Simulation summary

According to r²SCAN, Ga2 Na1 Pt4 (P42/mnm) has a ρ of 13.15 g cm⁻³, a decomposition energy ΔEd (compound minus competing phases) of 38 meV per atom, a cohesive energy per atom of 4.79 eV atom⁻¹ and a N(EF) of 0.28 per eV per atom.
According to r²SCAN, B2 O5 Th1 (C2/c) has an atomic volume of 12.7 Å3/atom. Measurements on B2 O5 Th1 (C2/c) find a volume of 12.59 Å³/atom (diffraction).
According to HSE, spinel LiAl5O8 has a total magnetic moment per atom of 0.00 μ_B/atom.
At the r²SCAN level, Cd3 O1 Zr3(311) surface (Fd-3m) shows a surface energy σ of 1.32 J m⁻².